{"formula": "monoclinic Ba3SrI4Br4", "sg": "No. 6", "xc": "rev-vdW-DF2", "orientationally averaged effective hole mass (harmonic average) [m_0]": 0.858}
{"formula": "tetragonal Zr2TaIr", "sg": "No. 131", "xc": "r2SCAN meta-GGA", "formation enthalpy [eV per atom]": -0.5}
{"formula": "tetragonal Au2NiGa", "sg": "No. 123", "case": "fixed Ir2NiGa cell", "xc": "GGA-PBEsol", "remark": "without LO-TO splitting", "ω_max(Γ) [cm-1]": 266}
{"formula": "orthorhombic cobalt monosilicide (CoSi)", "sg": "No. 62", "case": "uniaxial ε_[010] = +1%, ε_⊥ = 0", "xc": "GGA-PBEsol", "DOS near E_F (about ±0.2 eV) [states/eV per atom]": 0.604, "ΔE vs. the undeformed cell [meV/atom]": 0.720, "uniaxial stress σ (positive in tension) [GPa]": 2.023}
{"formula": "tetragonal MgHg3Se4", "sg": "No. 121", "xc": "r2SCANh+SOC", "calculated E_g (direct) [eV]": 0.682}
{"formula": "tetragonal NbTi3", "sg": "No. 139", "xc": "r2SCAN meta-GGA", "DOS near E_F (about ±0.2 eV) [states/eV per atom]": 1.506, "average electron speed at the Fermi level [10⁵ m/s]": 2.553, "polycrystalline shear modulus in the Voigt-Reuss-Hill approximation [GPa]": 25.21, "aggregate Young's modulus Y (VRH) [GPa]": 70.76, "C11 [GPa]": 125.3, "C12 [GPa]": 114.3}
{"formula": "LaPd2Si", "sg": "R-3m", "xc": "TM", "average volume per atom [Å³/atom]": 20}
{"formula": "NbAl", "sg": "P-6m2", "xc": "PET-OMAD-S (machine-learned potential)", "polycrystalline shear modulus in the Voigt-Reuss-Hill approximation [GPa]": 45.77, "aggregate Young's modulus Y (VRH) [GPa]": 123.8, "C11 [GPa]": 182.1, "C12 [GPa]": 151.1, "C13 [GPa]": 77.21, "C33 [GPa]": 285.9}
{"formula": "tetragonal Ti4N5", "sg": "No. 87", "xc": "GGA-PBEsol", "formation enthalpy [eV per atom]": -1.7}
{"formula": "tetragonal Ga4BAs5", "sg": "No. 82", "xc": "r2SCAN meta-GGA", "remark": "doubtful", "effective mass of electrons [m_0]": 0.17}
{"formula": "cubic Y3InO", "sg": "No. 221", "xc": "DFT-LDA", "DOS near E_F (about ±0.2 eV) [states/eV per atom]": 0.510}
{"formula": "monoclinic AlGa3P2Sb2", "sg": "No. 5", "case": "-3% biaxial strain parallel to (100), zero out-of-plane strain", "xc": "SCAN+rVV10", "calculated E_g (direct) [eV]": 1.460}
{"formula": "Zn2SSe", "sg": "P-4m2", "case": "+2.4% biaxial strain in the (001) plane", "xc": "PET-OMAD-S (machine-learned potential)", "average volume per atom [Å³/atom]": 21}
{"formula": "orthorhombic CaLaPd", "sg": "No. 63", "xc": "r2SCAN meta-GGA", "min. optical phonon freq. at Γ (imag. as negative) [cm-1]": 43.61}
{"formula": "B19 TiAu", "sg": "Pmma", "case": "+0.5% biaxial strain in the (001) plane", "experiment": "unstrained TiAu (Pm-3m): volume 17.23 Å³/atom (diffraction)", "xc": "GGA-PBEsol", "average volume per atom [Å³/atom]": 16}
{"formula": "YPd2Sn", "sg": "Fm-3m", "case": "at 5 GPa", "experiment": "YPd2Sn (Fm-3m) at ambient pressure: volume 18.96 Å³/atom (diffraction)", "xc": "r2SCAN+SOC", "average volume per atom [Å³/atom]": 19}
{"formula": "monoclinic Pb2Sn2TeS2Se", "sg": "No. 8", "xc": "PET-OMAD-S (machine-learned potential)", "compression modulus [GPa]": 46}
{"formula": "tetragonal PdCuGa2", "sg": "No. 123", "xc": "r2SCAN+D3(BJ)-ATM", "average volume per atom [Å³/atom]": 14}
{"formula": "cubic germania (GeO2)", "sg": "No. 205", "experiment": "GeO2 (phase not stated): static permittivity 7.44 (in the basal plane, 298 K, infrared)", "xc": "GGA-PBEsol", "remark": "doubtful", "static dielectric constant": 20}
{"formula": "antifluorite magnesium germanide", "sg": "No. 225", "xc": "r2SCAN meta-GGA", "average volume per atom [Å³/atom]": 22}
{"formula": "BaSeI", "sg": "Immm", "case": "on the lattice of BaTeI", "xc": "GGA-PBEsol", "calculated E_g (direct) [eV]": 2.009}
{"formula": "cubic NbIr7", "sg": "No. 225", "xc": "r2SCAN+SOC", "average volume per atom [Å³/atom]": 15}
{"formula": "orthorhombic NbVN2", "sg": "No. 25", "case": "periodic 3/3 multilayer", "xc": "PBEsol+DMFT", "calculated band gap [eV]": 0.0}
{"formula": "cubic In3GaBi4", "sg": "No. 215", "xc": "r2SCAN meta-GGA", "average volume per atom [Å³/atom]": 37}